With GGA-PBEsol, we obtain for YCuO3 (R-3c) an average volume per atom of 10.5 Å³/atom.

Calculations on WNb$_{3}$S$_{7}$Te (Pm) with rev-vdW-DF2 yield an average volume per atom of 20.0 Å³/atom.

With rev-vdW-DF2, we obtain for MnBr$_{3}$ (R$\bar{3}$) (ferromagnetic (10$\bar{1}$0) planes stacked antiferromagnetically) an average volume per atom of 27.1 Å³/atom.

With r2SCAN-L, we obtain for ordered KTa$_{0.75}$Nb$_{0.25}$O$_{3}$ (Im$\bar{3}$m) ((111)-plane biaxial strain: +1%) an average volume per atom of 13.0 Å³/atom.

Calculations on Si$_{2}$CSn (Pmm2) (pressure: 3 GPa) with GGA-PBEsol yield an average volume per atom of 16.1 Å³/atom.

Calculations on Zn$_{2}$PbSe$_{4}$ (I$\bar{4}$) with r²SCAN yield an average volume per atom of 26.4 Å³/atom.

Calculations on CBr2Se4 (Pna21) (-1.5% uniaxial strain along [010]) with HSE06+D3 yield an average volume per atom of 28.7 Å³/atom. In the lab, unstrained CBr2Se4 (Pna21) shows a volume of 26.82 Å³/atom (diffraction).

Calculations on orthorhombic GeS (Pnma) with rev-vdW-DF2 yield an average volume per atom of 20.9 Å³/atom. As measured, GeS (Pnma) has a volume of 20.48 Å³/atom (diffraction).

With PET-OMat-S (machine-learned potential), we obtain for Ru$_{4}$Cu (Immm) ((001)-plane biaxial strain: -1.2%) an average volume per atom of 13.3 Å³/atom.

With r²SCAN, we obtain for ilmenite-type ZnSnO$_{3}$ an average volume per atom of 11.4 Å³/atom.

Calculations on ordered EuMg$_{0.5}$Zn$_{0.5}$Al$_{3}$ (C222) ((100)-plane biaxial strain: +1.5%) with r²SCAN yield an average volume per atom of 21.8 Å³/atom.

With optPBE-vdW, we obtain for Si$_{3}$N (Cmmm) an average volume per atom of 33.2 Å³/atom.

With WC, we obtain for AsCu3 (Pm-3m) an average volume per atom of 12.7 Å³/atom. Experiment gives AsCu3 (P-3c1) a volume of 13.48 Å³/atom (diffraction).

Calculations on Ga$_{2}$Al$_{3}$BAs$_{6}$ (Cm) with r²SCAN yield an average volume per atom of 21.3 Å³/atom.

Calculations on KAlTe$_{2}$ (P4$_{2}$/m) with r²SCAN yield an average volume per atom of 48.5 Å³/atom.

Calculations on C$_{6}$BrCl$_{2}$N$_{3}$O$_{6}$ (C2) (pressure: 1.5 GPa) with rVV10 yield an average volume per atom of 14.9 Å³/atom.

Calculations on hexagonal ZrO (pressure: 5 GPa) with CHGNet 0.3.0 (machine-learned potential) yield an average volume per atom of 12.8 Å³/atom. In the lab, ZrO (Fm-3m) at ambient pressure shows a volume of 12.33 Å³/atom (diffraction).

With HSE, we obtain for YZnSn (P6$_{3}$/mmc) ((0001)-plane biaxial strain: +0.5%) an average volume per atom of 22.6 Å³/atom.

Calculations on Pt$_{2}$AgIn$_{4}$ (R$\bar{3}$m) with GGA-PBEsol yield an average volume per atom of 21.5 Å³/atom.

Calculations on HfRhSn (Pnma) with PET-OMAD-S (machine-learned potential) yield an average volume per atom of 18.7 Å³/atom.

With SevenNet-0 (machine-learned potential), we obtain for Cu$_{3}$InSn$_{3}$Bi (Pmm2) (pressure: 4.5 GPa) an average volume per atom of 21.4 Å³/atom.

With PET-MAD-S 1.6 (machine-learned potential), we obtain for Ir$_{21}$B$_{6}$Sn$_{2}$ (Fm$\bar{3}$m) (pressure: 5 GPa) an average volume per atom of 12.8 Å³/atom.

With rev-vdW-DF2, we obtain for Sc$_{2}$Te (P$\bar{3}$m1) an average volume per atom of 25.7 Å³/atom.

With GFN1-xTB (tight binding), we obtain for 4H-Ge an average volume per atom of 24.4 Å³/atom. Measurements on Ge (Fd-3m) find a volume of 22.63 Å³/atom (diffraction).

Calculations on SrAuTeF (P4/nmm) with GGA-PBEsol yield an average volume per atom of 21.5 Å³/atom.

Calculations on La$_{2}$Ir$_{3}$CuTl$_{4}$ (P$\bar{4}$m2) with HSE yield an average volume per atom of 22.8 Å³/atom.

Calculations on MgLi2SiS4 (Aem2) with PET-OMat-S (machine-learned potential) yield an average volume per atom of 21.0 Å³/atom.

With PET-MAD-S 1.6 (machine-learned potential), we obtain for GeSi$_{5}$ (P3m1) (+1.2% uniaxial deformation along [11$\bar{2}$0]) an average volume per atom of 20.7 Å³/atom.

Calculations on Ti$_{2}$N$_{2}$Te (P$\bar{3}$m1) with MACE-MPA-0 (machine-learned potential) yield an average volume per atom of 14.4 Å³/atom.

Calculations on MgCu$_{2}$GeSe$_{4}$ (I$\bar{4}$) with PET-OMAD-S (machine-learned potential) yield an average volume per atom of 22.3 Å³/atom.

With GGA-PBEsol, we obtain for MgCdZn2S4 (R3m) (+0.75% biaxial strain in the (0001) plane) an average volume per atom of 21.6 Å³/atom.

Calculations on Ag$_{9}$Cu$_{3}$Sn$_{4}$ (Pm) ((010)-plane biaxial strain: -4.5%) with SevenNet-0 (machine-learned potential) yield an average volume per atom of 17.8 Å³/atom.